Calculated properties

At the PET-OMAD-S (machine-learned potential) level, orthorhombic MoP2Zr in Imm2 (+1.5% strain along [001], no Poisson relaxation) shows an E_strain of 2.659 meV per atom and a uniaxial stress (tension positive) of 3.486 GPa. According to DFT (PBEsol), rhombohedral silver bismuth selenide has a density of 8.294 g/cc, an average nearest-neighbor distance of 2.843 Å, a cell length a of 4.134 Å, a lattice parameter c of 19.27 Å and a minimum distance from Bi to any other atom of 2.950 Å. Measurements on it find a = 4.165, c = 19.793 Å (diffraction). Measurements on AgBiSe2 (P-3m1) find a density of 7.95 g/cm³ (300 K, X-ray density). According to DFT (PBEsol), tetragonal MgRuSn4 in I4/mcm (remark: doubtful) has an electronic DOS in a window of about ±0.4 eV centered on the Fermi energy of 0.264 states/eV per atom. According to vdW-DF2, monoclinic AlGaN3Sb in Cc has a V/N of 14.7 Å^3/atom. According to r2SCAN+D3(BJ), tetragonal BiSbTl2 in P4/mmm (remark: doubtful: it includes the strain energy of another functional's geometry) has a heat of formation of 0.05 eV atom⁻¹. According to DFT (r2SCAN), CaC2-type strontium dicarbide has a theoretical direct band gap of 2.791 eV. At the DFT-LDA level, trigonal Mo3S6Se2W in P3m1 (+2% (0001) biaxial strain) (remark: doubtful: the gap is so narrow that the bands may be crossed or inverted) shows a theoretical VBM–CBM gap of 0.11 eV. At the PET-OMat-S (machine-learned potential) level, cubic CdZr3 in Pm-3m shows a V/N of 22.1 Å^3/atom. At the GLLB-SC level, orthorhombic PbSSeSn in Amm2 (ε_[100] = -2%, uniaxial) (remark: doubtful) shows a directionally averaged hole effective mass (harmonic mean) of 0.182 m_0. At the DFT-LDA level, monoclinic CrTe4V in P2/m (shear strain of +5.4% between the [010] and [001] directions) shows an electronic DOS in a window of about ±0.2 eV centered on the Fermi energy of 0.772 states/eV per atom, an electron spin polarization in an energy window around EF of 65.77 % and a highest spin moment of any atom of 2.552 Bohr magnetons. At the rVV10 level, trigonal GeS7Sb3Sc in P3m1 shows a wavenumber of the lowest-lying optical phonon at the Brillouin zone centre (negative if imaginary) of 10.77 cm-1. At the RPBE level, trigonal B3InN4 in P3m1 shows an electronic DOS in a window of about ±0.2 eV centered on the Fermi energy of 0.139 states/eV per atom. At the DFT (PBE) level, tetragonal AuMnTb2V6 in P4mm shows a heat of formation of 0.17 eV atom⁻¹. At the DFT (PBE) level, Ta3V8W in R3m (+1.2% biaxial strain in the (0001) plane) shows a (0001) out-of-plane strain of -1.407 %. At the DFT (PBEsol) level, triclinic AgAs4LuO12 in P-1 (remark: doubtful) shows a directionally averaged hole effective mass (harmonic mean) of 2.303 m_0. At the MACE-MPA-0 (machine-learned potential) level, tetragonal Hf2SSeSi2 in P4mm (ε_[001] = +1%, uniaxial) shows an E_strain of 0.690 meV per atom and a uniaxial stress (tension positive) of 1.201 GPa. At the GW (G0W0 from PBE) level, cubic strontium selenide in Fm-3m (in the SrTe lattice) shows a theoretical direct band gap of 3.335 eV. Measurements on unstrained SrSe (phase not stated) find a smallest direct gap of 4.47 eV (2 K, at X). According to SevenNet-l3i5 (machine-learned potential), BaPdO2 in P4/mmm has a V/N of 16.7 Å^3/atom. At the PBEsol+U level, a 2D sheet of vanadium disulfide (in-plane εxx = εyy = +2%) shows a conduction band minimum below the vacuum level of 6.19 eV. According to DFT (PBE), orthorhombic AsPTa2 in Imm2 (ε_[010] = +1.5%, uniaxial) has a V/N of 16.8 Å^3/atom. At the MACE-MPA-0+D3(BJ) (machine-learned potential) level, rhombohedral C2CaK2O6 in R-3m (ε_[1-100] = +3%, uniaxial) shows an E_strain of 3.961 meV per atom and a uniaxial stress (tension positive) of 3.045 GPa. According to DFT (PBEsol), trigonal AlAs6Ga2In3 in P3m1 has a V/N of 25.5 Å^3/atom. According to PBE0, cubic strontium stannate in Pm-3m (pressure: 10 GPa) has a theoretical VBM–CBM gap of 4.73 eV. Experiment gives SrSnO3 (perovskite, Pnma) at ambient pressure an optical gap of 4.06 eV. According to PBE+D3(BJ), monoclinic S7SeSn4 in Cm (ε_[001] = +1%, uniaxial) has an electron effective mass m* of 0.38 m_0.